| crystal | system | functional | remark | result | observed |
|---|---|---|---|---|---|
| amorphous In-Ga-Zn-O (In:Ga:Zn = 1:1:2) | O atom (bonded to 2 Ga and 1 Zn at 1.84 to 2.00 Å) (the higher in coupling of 2 such), pristine, quenched model 5 | r2SCAN | such values missed their lab check; a learned potential made the glass | ¹⁷O NMR quadrupolar coupling parameter C_Q 5.60 MHz; electric-field-gradient (EFG) asymmetry η 0.55 | - |
| delta-Ni3Sb | b > c > a | r2SCAN | - | length of lattice vector a 4.245 angstrom; lattice parameter b 5.273 angstrom; lattice parameter c 4.479 angstrom | a = 4.301, b = 5.35, c = 4.526 Å (diffraction, on the paper's own axes) |
| Mo(H2O)(NH2)* → Mo(NH2)* + H2O* on the Mo/N-terminated β-Mo2N(001) surface | - | optB88-vdW//rev-vdW-DF2 | this method puts whole depositions too far uphill | reaction energy with each species adsorbed separately 0.27 eV | - |
| aqueous cleavage of the Si-Si bond of Si(SiH3)(CH3)(OH)-SiH3 (a cluster model of silicon with carbon) by HF2⁻ | 3 extra explicit H2O, [etchant] = 1 M, associative pathway | ωB97M-V/SMD//B3LYP-D4 | this method missed its lab check | gas-phase electronic energy component of the Gibbs free energy of activation at 25 °C -84.7 kJ/mol; solvation part of ΔG_act (continuum model, T = 25 °C) 88.5 kJ/mol; ZPE correction to the activation free energy at 25 °C 6.7 kJ/mol; thermal enthalpy component of the free energy barrier at 25 °C 0.1 kJ/mol; entropic contribution (−TΔS‡) to the Gibbs free energy of activation at 25 °C 52.7 kJ/mol | - |
| uncoated Cu2O(111) substrate | ordered monolayer of the phosphonic acid C2H7O3P (R-PO(OH)2 → RPO3H* + H*, R = ethyl, H* on a surface anion), surface density 4.84 molecules per nm², 3 in each cell | rev-vdW-DF2 | this kind of calculation missed its lab check; such changes were mostly too negative; a non-stoichiometric surface may be more stable; not every molecule is bonded to the surface; protons moved, so the layer isn't quite the equation's product; includes a rearrangement of the surface | WF shift vs. uncoated substrate (flat-band vacuum-level step) -1.14 eV | - |
| La-doped, O-deficient tetragonal Hf0.5Zr0.5O2 (P42/nmc) with La on 12.5% of cation sites and compensating vacancies on 3.12% of O sites | fully relaxed, single Hf14Zr14La4O62 SQS | r2SCAN | the same calculation in r2SCAN+rVV10 missed its lab check; the tetragonal cell is distorted, and is tetragonal only on average | mean static dielectric constant at fixed strain 39.9; minimum principal value of the static relative permittivity tensor at fixed strain 30.1; intermediate principal value of the clamped static dielectric tensor 40.5; largest eigenvalue of the static dielectric tensor at fixed strain 49.2 | - |
| gas-phase transition structure for the formation of Si(OCH3)2(CH2CH2CH3)(OSi(OSiH3)3) and CH3OH from Si(OCH3)3(CH2CH2CH3) and Si(OH)(OSiH3)3 | singlet path; second reactant: a molecular model of a lone silanol; surface modeled: silica | ωB97X-D3(BJ) | - | H···O separation in the nascent bond 1.14 angstrom; Mayer bond index for the forming H-O bond 0.54 | - |
| Si-N bond breaking by H2O (H2SO4-assisted, aqueous, Si3N4 cluster model SiF3-NHSiH3) | associative reaction path, 1 M etchant as a preformed complex, 3 added explicit waters | ωB97M-V/C-PCM//B3LYP-D4 | this method missed its lab check; in ωB97M-V/SMD it lies below a neighboring minimum, so is no barrier from that side | ΔG(TS4) vs. separated reactants (2 H transfers, 25 °C) -9.1 kJ/mol | - |